Calculated properties

Task: estimate the PET-MAD-S 1.6 (machine-learned potential) result for ZrSi₅N₈ [Pm] (remark: without LO-TO splitting).
Answer: maximum zone-center phonon frequency (no LO-TO splitting) 1132 1/cm

Q: What does PET-OMat-S (machine-learned potential) give for TiGe [F4̄3m] (remark: without LO-TO splitting)?
A: The maximum zone-center phonon frequency (no LO-TO splitting) is 246 1/cm.

Task: estimate the EAM (force field) result for CuAl₃ [C2/m] (uniaxial strain ∥ [100]: +1.2%) (remark: without LO-TO splitting).
Answer: maximum zone-center phonon frequency (no LO-TO splitting) 441 1/cm

Q: What does GGA-PBE give for BeBi₃PS₄ [P4̄3m] (remark: without LO-TO splitting)?
A: The maximum zone-center phonon frequency (no LO-TO splitting) is 600 1/cm.

Q: What does GFN1-xTB (tight binding) give for ordered Ge₀.₂₅Si₀.₇₅ [P4̄m2] ((100) in-plane biaxial strain of -1.5%) (remark: without LO-TO splitting)?
A: The maximum zone-center phonon frequency (no LO-TO splitting) is 459 1/cm.
When Ge0.25Si0.75 (diamond-type random alloy, Fd-3m) is measured, the highest zone-centre phonon is 502 cm⁻¹ (film, 300 K, Raman scattering).

Q: What does GFN1-xTB (tight binding) give for wurtzite InAs [P63mc] (remark: without LO-TO splitting)?
A: The maximum zone-center phonon frequency (no LO-TO splitting) is 232 1/cm.
In the lab, InAs (P63mc) shows a highest zone-centre phonon of 217.2 cm⁻¹ (nanostructure, 78 K, Raman scattering).

Task: estimate the MACE-MPA-0 (machine-learned potential) result for AuInO2 [R-3m] (remark: without LO-TO splitting).
Answer: maximum zone-center phonon frequency (no LO-TO splitting) 532 1/cm

Q: What does GGA-PBE give for YPdGe [F4̄3m] (remark: without LO-TO splitting)?
A: The maximum zone-center phonon frequency (no LO-TO splitting) is 173 1/cm.

Task: estimate the PET-OMat-S (machine-learned potential) result for Mn₂AgZn [P4/mmm] (remark: not the ground state; without LO-TO splitting).
Answer: maximum zone-center phonon frequency (no LO-TO splitting) 210 1/cm

Q: What does PET-OMat-S+D3(BJ) (machine-learned potential) give for ordered InTe₀.₅Se₀.₂₅S₀.₂₅ [P3m1] (remark: without LO-TO splitting)?
A: The maximum zone-center phonon frequency (no LO-TO splitting) is 231 1/cm.

Q: What does GGA-PBEsol give for ordered Ge₀.₂₅Si₀.₇₅O₂ [Cmmm] ((001) in-plane biaxial strain of -0.8%) (remark: without LO-TO splitting)?
A: The maximum zone-center phonon frequency (no LO-TO splitting) is 916 1/cm.

Q: What does MACE-MPA-0 (machine-learned potential) give for KBiNb2O6 [Fm-3m] (remark: without LO-TO splitting)?
A: The maximum zone-center phonon frequency (no LO-TO splitting) is 691 1/cm.

Q: What does GGA-PBEsol give for rock salt NaCl [Fm3̄m] (remark: without LO-TO splitting)?
A: The maximum zone-center phonon frequency (no LO-TO splitting) is 167 1/cm.
Measurements on NaCl (Fm-3m) find a highest zone-centre phonon of 164 cm⁻¹ (film, far-infrared transmission).

Task: estimate the PET-MAD-S 1.6+D3(BJ) (machine-learned potential) result for ordered Cd₀.₈Hg₀.₂S [Imm2] ((001) in-plane biaxial strain of +3%, no out-of-plane cell relaxation) (remark: without LO-TO splitting).
Answer: maximum zone-center phonon frequency (no LO-TO splitting) 268 1/cm

Task: estimate the GGA-PBEsol result for A-type Y2O3 [P-3m1] (remark: without LO-TO splitting).
Answer: maximum zone-center phonon frequency (no LO-TO splitting) 504 1/cm
In experiments on Y2O3 (Ia-3), the highest zone-centre phonon is 592 cm⁻¹ (powder, Raman).

Q: What does PET-OMat-S (machine-learned potential) give for ordered NbMo₀.₅W₀.₅Fe₄ [P3m1] (remark: without LO-TO splitting)?
A: The maximum zone-center phonon frequency (no LO-TO splitting) is 353 1/cm.

Task: estimate the PET-OMAD-S (machine-learned potential) result for AlVO₄ [I4̄m2] (remark: without LO-TO splitting).
Answer: maximum zone-center phonon frequency (no LO-TO splitting) 731 1/cm

Task: estimate the GGA-PBEsol result for Pb₄SnSe₅ [I4/mmm] (remark: without LO-TO splitting).
Answer: maximum zone-center phonon frequency (no LO-TO splitting) 142 1/cm
When Pb0.8Sn0.2Se (alloy, Fm-3m) is measured, the highest zone-centre phonon is 49 cm⁻¹ (film, 300 K, infrared reflectance).

Task: estimate the GGA-PBE result for ordered Sc₀.₅In₀.₂₅Al₀.₂₅N [Cmmm] (remark: without LO-TO splitting).
Answer: maximum zone-center phonon frequency (no LO-TO splitting) 640 1/cm

Q: What does PET-OMAD-S (machine-learned potential) give for ZrS2 [Fm-3m] (remark: without LO-TO splitting)?
A: The maximum zone-center phonon frequency (no LO-TO splitting) is 257 1/cm.
In the lab, ZrS2 (P-3m1) shows a highest zone-centre phonon of 335 cm⁻¹ (Raman at room temperature).

Task: estimate the PET-OMAD-S (machine-learned potential) result for LiHNb₂O₆ [R3] (remark: without LO-TO splitting).
Answer: maximum zone-center phonon frequency (no LO-TO splitting) 1234 1/cm

Task: estimate the GGA-PBEsol result for ordered Ge₀.₅Si₀.₅O₂ [I4̄] (remark: without LO-TO splitting).
Answer: maximum zone-center phonon frequency (no LO-TO splitting) 997 1/cm

Task: estimate the GGA-PBEsol result for InAlSbAs [R3m] (remark: without LO-TO splitting).
Answer: maximum zone-center phonon frequency (no LO-TO splitting) 343 1/cm

Q: What does PET-OMat-S (machine-learned potential) give for ThRu₂Sn₂ [I4/mmm] (remark: without LO-TO splitting)?
A: The maximum zone-center phonon frequency (no LO-TO splitting) is 252 1/cm.

Task: estimate the MACE-MPA-0 (machine-learned potential) result for SnTiSi₂O₈ [Pmmm] (remark: without LO-TO splitting).
Answer: maximum zone-center phonon frequency (no LO-TO splitting) 866 1/cm

Q: What does PET-OMat-S (machine-learned potential) give for Na2MgSn [P63/mmc] (+3% biaxial strain in the (0001) plane, other dimensions held) (remark: without LO-TO splitting)?
A: The maximum zone-center phonon frequency (no LO-TO splitting) is 200 1/cm.

Task: estimate the MACE-MPA-0 (machine-learned potential) result for La₂YAlO₆ [Amm2] (remark: without LO-TO splitting).
Answer: maximum zone-center phonon frequency (no LO-TO splitting) 698 1/cm

Task: estimate the rigid-ion Morse (force field) result for TiSiO₄ [F4̄3m] (remark: without LO-TO splitting).
Answer: maximum zone-center phonon frequency (no LO-TO splitting) 1057 1/cm

Task: estimate the SevenNet-l3i5 (machine-learned potential) result for Ba₂TiRuO₆ [Fm3̄m] (remark: without LO-TO splitting).
Answer: maximum zone-center phonon frequency (no LO-TO splitting) 672 1/cm

Task: estimate the EAM (force field) result for TiMo [Cmmm] (uniaxial strain ∥ [010]: +0.5%) (remark: doubtful: it relaxed to a cell whose proportions differ from the given one's by over 8%; without LO-TO splitting).
Answer: maximum zone-center phonon frequency (no LO-TO splitting) 293 1/cm

Q: What does PET-OMat-S (machine-learned potential) give for 1T-RhTe2 [P-3m1] (remark: without LO-TO splitting)?
A: The maximum zone-center phonon frequency (no LO-TO splitting) is 184 1/cm.

Task: estimate the PBE+D3(BJ) result for CaH2O2 [P-3m1] (+4.5% biaxial strain in the (0001) plane) (remark: without LO-TO splitting).
Answer: maximum zone-center phonon frequency (no LO-TO splitting) 3710 1/cm
In experiments on unstrained CaH2O2 (P-3m1), the highest zone-centre phonon is 3620 cm⁻¹ (Raman spectroscopy).